Task: estimate the r2SCAN+rVV10 result for ZrHgSiTe (P4/nmm, tetragonal).
Answer: total magnetic moment per atom 0.0 Bohr magnetons per atom

Q: What does r2SCAN give for C1b MnPtSb?
A: The total magnetic moment per atom is 1.4 Bohr magnetons per atom.
When it is measured, the saturation moment per atom is 1.373 μB (half-Heusler, MgAgAs-type C1b, single crystal, 2 K, SQUID-VSM magnetometry).